DFT results

rhombohedral VHfCSi in R3m / GGA-PBEsol / volume 13.3 Å³ per atom
orthorhombic VTiO4 in Pmn21 / r2SCAN meta-GGA / density of states within about 0.4 eV of the Fermi level 0.286 states/eV per atom / spin polarisation near the Fermi level 99.74 % / largest spin moment on one atom 1.069 μB
Ni8GeSi7 in Pm / MACE-MPA-0 (machine-learned potential) / volume 12.3 Å³ per atom
tetragonal hafnium silicon telluride (HfSiTe) in P4/nmm / r2SCAN meta-GGA / density of states within about 0.2 eV of the Fermi level 0.159 states/eV per atom
tetragonal In5N2P2As in I-4m2 / PET-OMAD-S (machine-learned potential) / bulk modulus 82 GPa
Co2Ag3Ru in P2/m / GGA-PBEsol / calculated band gap 0.00 eV
monoclinic NiPdGe2 in P21/m, +4.5% isotropic strain within the (010) plane / GGA-PBE / lattice constant a 5.863 Å / lattice constant b 3.311 Å / lattice constant c 6.378 Å / density 8.325 g/cm³ / mean distance to the nearest neighbour 2.446 Å / shortest distance from Pd to its first shell of neighbours 2.556 Å
rhombohedral YAgS2 in R-3m, in the KYS2 lattice / GLLB-SC / calculated smallest direct gap 2.936 eV
SnTe5, nanosheet / r2SCAN meta-GGA / density of states within about 0.2 eV of the Fermi level 0.360 states/eV per atom
orthorhombic AlB3N2As2 in Pmm2, at 6 GPa / DFT-LDA (remark: doubtful: the gap is so narrow that the bands may be crossed or inverted) / calculated smallest direct gap 0.614 eV
trigonal ordered In0.75Ga0.25N in P3m1, -1.6% [0001] uniaxial strain / PET-OMat-S (machine-learned potential) / energy relative to the unstrained cell 2.471 meV/atom / uniaxial stress, positive in tension -3.210 GPa
cubic perovskite LAO, -1.5% [110] uniaxial strain / PBE+D3 / calculated smallest direct gap 3.474 eV; vs lab value: unstrained LaAlO3 (perovskite, R-3c): band gap = 5.6 eV
rhombohedral Ni3MgO4 in R-3m, at 1.5 GPa / GGA-PBEsol / largest spin moment on one atom 1.246 μB
trigonal lanthanum yttrium sulfide (LaYS3) in P3m1, uniaxially strained by +1% along [11-20], zero transverse strain / GW (G₀W₀@PBE) / calculated smallest direct gap 3.100 eV; vs lab value: unstrained LaYS3 (P21/m): band gap = 2.0 eV (at an unstated temperature)
tetragonal SnPbSeTe in P4/mmm, (001) plane strained biaxially by -3%, remaining dimensions unchanged / GGA-PBEsol / mean distance to the nearest neighbour 3.021 Å / shortest distance from Sn to its first shell of neighbours 3.021 Å / longest distance from Sn to its first shell of neighbours 3.099 Å
zinc dichloride (ZnCl2), nanosheet / GGA-PBE / mean in-plane Young's modulus of the sheet 30.90 N/m
B2 NiAl in Pm-3m / LAK / density of states within about 0.2 eV of the Fermi level 0.430 states/eV per atom / mean Fermi velocity 7.071 10⁵ m/s / shear modulus (Hill average) 92.23 GPa / Young's modulus (Hill average) 236.2 GPa / elastic constant C11 244.0 GPa / elastic constant C12 146.9 GPa; vs lab value: shear modulus = 71.5 GPa (B2, 298 K), Young's modulus = 206 GPa (B2), C11 = 212 GPa (B2, single crystal, 298 K), C12 = 135.4 GPa (single crystal)
orthorhombic Mo2WTa2 in Fmmm, -1.5% isotropic strain within the (001) plane / GGA-PBEsol / lattice constant a 3.127 Å / lattice constant b 4.498 Å / lattice constant c 22.76 Å / density 15.30 g/cm³ / mean distance to the nearest neighbour 2.713 Å / shortest distance from W to its first shell of neighbours 2.696 Å
AlB2-type zirconium diboride, -2.4% isotropic strain within the (0001) plane / GGA-PBE (remark: without LO-TO splitting) / highest zone-center phonon 857 cm⁻¹
orthorhombic ordered InAs0.75Sb0.25 in Amm2, -3% isotropic strain within the (001) plane / PBEsol+D3 / volume 28.9 Å³ per atom
YBaCuFeO5 in P4mm, -1.5% uniaxial strain along [001] / MACE-MPA-0 (machine-learned potential) (remark: doubtful: it relaxed to a cell whose proportions differ from the given one's by over 8%) / volume 13.6 Å³ per atom
monoclinic Ga2BiN3 in Cm / GGA-PBE / electron effective mass 0.43 electron masses
monoclinic GeSi11 in Cm, +3.6% isotropic strain within the (001) plane / PET-MAD-S 1.6 (machine-learned potential) / energy relative to the unstrained cell 26.19 meV/atom / mean in-plane stress, positive in tension 5.538 GPa
cubic sodium tetrathiotantalate (Na3TaS4) in I-43m / PET-OMat-S (machine-learned potential) / formation energy -1.13 eV per atom